DFT results

LDA run on RbRhTe2 [R-3m] (remark: doubtful: it includes the strain energy of another functional's geometry) finished: energy of formation = -0.58 eV per atom
r²SCAN run on ZrMn2B4 [Imm2] finished: volume = 9.8 Å³ per atom
PBEsol run on Li₂LaInO₄ [I4̄2m, #121] finished: mean electron mass = 0.52 electron masses
PET-OMat-S+D3(BJ) (machine-learned potential) run on GeSbSe₃ [R3̄, #148], uniaxially strained by -0.5% along [11̄00] (remark: without LO-TO splitting) finished: top optical phonon = 305 cm⁻¹
HSEsol run on Sr₂AuZn [R3m, #160] (remark: without LO-TO splitting) finished: top optical phonon = 164 cm⁻¹
mBEEF run on body-centered cubic elemental tantalum, +4.5% shear, axes [110] and [001] finished: density of states within about 0.2 eV of the Fermi level = 1.332 states/eV per atom, mean Fermi velocity = 6.132 10⁵ m/s, shear stress = 2.933 GPa
PBEsol run on Zr₄RuAlC₂ [P6̄m2, #187] finished: lowest optical phonon at the zone centre (negative if imaginary) = 61.58 cm⁻¹
r²SCAN run on MnPd3 [R-3m] finished: density of states within about 0.4 eV of the Fermi level = 0.747 states/eV per atom, spin polarisation near the Fermi level = -21.44 %, largest spin moment on one atom = 4.254 μB [lab value: MnPd3 (phase not stated): ordered moment 4 μB (for Mn, neutron diffraction)]
PBEsol run on KMgSbCl₆ [P312, #149] finished: shear modulus (Hill average) = 6.36 GPa, Young's modulus (Hill average) = 16.83 GPa, elastic constant C11 = 33.93 GPa, elastic constant C12 = 19.63 GPa, elastic constant C13 = 10.73 GPa
evGW@r²SCAN run on Mg₅SSe₄ [I4/mmm, #139], under biaxial strain of +1.5% in the (001) plane, other dimensions fixed finished: theoretical smallest direct gap = 3.584 eV
PET-OMAD-S+D3(BJ) (machine-learned potential) run on CaYAgTe₃ [Cmcm, #63] finished: volume = 26.6 Å³ per atom
MACE-MPA-0 (machine-learned potential) run on Al₄GeO₈ [C2/m, #12], uniaxially strained by -2% along [100] finished: energy relative to the unstrained cell = 2.084 meV/atom, uniaxial stress, positive in tension = -3.153 GPa
PBEsol run on BaBi2Al2O7 [R32], +1.5% biaxial strain in the (0001) plane, other dimensions held (remark: without LO-TO splitting) finished: top optical phonon = 917 cm⁻¹
r²SCAN+SOC run on Ga₅N₃P₂ [R3̄m, #166] finished: density of states within about 0.2 eV of the Fermi level = 0.208 states/eV per atom
r²SCAN run on MgRh₂In [Fm3̄m, #225] finished: elastic constant C44 = 95.10 GPa, Poisson's ratio (Hill average) = 0.282, longitudinal speed of sound in a polycrystal = 5.330 km/s, transverse speed of sound in a polycrystal = 2.935 km/s, elastic Debye temperature = 389.6 K
PBE0@PBE run on Ca3ZnO4 [Pm-3m] finished: theoretical band gap = 3.41 eV
HSE06 run on Mg₄IrRhGe₂ [P6̄m2, #187] finished: theoretical band gap = 0.00 eV
MACE-MPA-0 (machine-learned potential) run on NaSeO₄ [P1̄, #2] finished: volume = 15.2 Å³ per atom
PBEsol run on ZrTiPdIn [P4mm, #99] finished: resistivity times mean free path, ρλ (in the basal plane) = 10.36 10⁻¹⁶ Ω m², resistivity times mean free path, ρλ (along c) = 14.46 10⁻¹⁶ Ω m², Poisson's ratio (Hill average) = 0.336, longitudinal speed of sound in a polycrystal = 4.708 km/s, transverse speed of sound in a polycrystal = 2.343 km/s, elastic Debye temperature = 298.1 K
r²SCAN run on HgZn₂SeTe₂ [Imm2, #44] finished: theoretical smallest direct gap = 0.631 eV
N12 run on Cs₂NaLuCl₆ double perovskite [Fm3̄m, #225] finished: volume = 30.4 Å³ per atom
PBEsol run on layered hexagonal scandium(III) nitride (remark: without LO-TO splitting) finished: top optical phonon = 503 cm⁻¹ [lab value: ScN (Fm-3m): highest zone-centre phonon 340.7 cm⁻¹ (film, spectroscopic ellipsometry)]
LDA (VWN) run on Sr₂SeH₂ [I4/mmm, #139] finished: theoretical band gap = 2.03 eV
optPBE-vdW run on V₂Fe₃Al [P4/mmm, #123] finished: volume = 11.8 Å³ per atom